DFT results

Q: What does PBEsol give for tetragonal zircon bismuth orthovanadate [I4$_{1}$/amd] ((100) in-plane biaxial strain of +1.6%, no out-of-plane cell relaxation)?
A: The calculated bandgap energy is 2.6 eV.

In experiments on unstrained Pd2Si (P-62m), the band gap is 0 eV (a metal, no gap).
Q: What does HISS give for hexagonal dipalladium silicide (Pd$_{2}$Si) [P$\bar{6}$2m] (under biaxial strain of -1% in the (11$\bar{2}$0) plane)?
A: The calculated bandgap energy is 0.0 eV.

Experimentally, GaS (beta polytype, hexagonal, P63/mmc) has a band gap of 2.59 eV (77 K).
Task: estimate the rev-vdW-DF2 result for GaS [P-3m1].
Answer: calculated bandgap energy 1.3 eV

Task: estimate the GW (G0W0 from HSE06) result for Bi2Si3O9 [P63/m] (at 2 GPa).
Answer: calculated bandgap energy 6.0 eV